Computed values

## hexagonal La2O2S in P-3m1, trigonal, biaxially strained by +0.75% in the (0001) plane
PBE results
remark: doubtful
static dielectric constant: 18.0

## ordered Hf0.5Zr0.25Ti0.25O2 in C222, orthorhombic
r2SCAN results
computed bandgap energy: 3.46 eV

## MoZrSe4 in P-6m2, hexagonal
rev-vdW-DF2 results
cell length a: 3.490 Å
length of lattice vector c: 12.94 Å
ρ: 6.122 g/cm3
average nearest-neighbor distance: 2.625 Å
shortest Se–neighbor distance in the first coordination shell: 2.583 Å
maximum first-shell Se–neighbour separation r_max: 2.668 Å

## Li2CuCoO3 in P42/mnm, tetragonal
PBE+U results
max. atomic spin moment m_s: 2.070 Bohr magnetons

## PbTi2SnO6 in Fm-3m, cubic
HSE06 results
computed bandgap energy: 2.26 eV

## hcp Ti, pressure: 4 GPa
PBE results
volume: 16.8 Å³/atom
experiment: Ti (P63/mmc) at ambient pressure: volume 17.66 Å³/atom (diffraction)

## PdAu3Sn in P3m1, -1.5% biaxial strain in the (0001) plane
r2SCAN results
strain perpendicular to the (0001) plane: 2.076 %

## SrAgAs in P63/mmc, hexagonal, [1-100] axis strained uniaxially by +1.2%
LDA results
remark: without LO-TO splitting
top zone-centre optical mode: 189 cm-1

## rock-salt PbSe in Fm-3m, +0.5% biaxial strain in the (111) plane
PBEsol results
volume: 28.5 Å³/atom
experiment: unstrained PbSe (Fm-3m): volume 28.67 Å³/atom (298 K, diffraction)

## Hg3Zn3STe5 in P3m1, trigonal
MACE-MPA-0+D3(BJ) (machine-learned potential) results
bulk modulus B_0: 46 GPa

## Fe5Co4Ni in Cmmm, orthorhombic, biaxially strained by +2.4% in the (001) plane
PET-OMat-S (machine-learned potential) results
energy difference ΔE with respect to the unstrained lattice: 3.190 meV per atom
average in-plane stress (tensile positive): 1.959 GPa

## ordered Hf0.25Ti0.75Si in Pmn21, orthorhombic, biaxially strained by -1.5% in the (001) plane
LDA results
cell length a: 3.572 Å
lattice parameter b: 12.80 Å
length of lattice vector c: 5.035 Å
ρ: 6.269 g/cm3
average nearest-neighbor distance: 2.451 Å
shortest Si–neighbor distance in the first coordination shell: 2.366 Å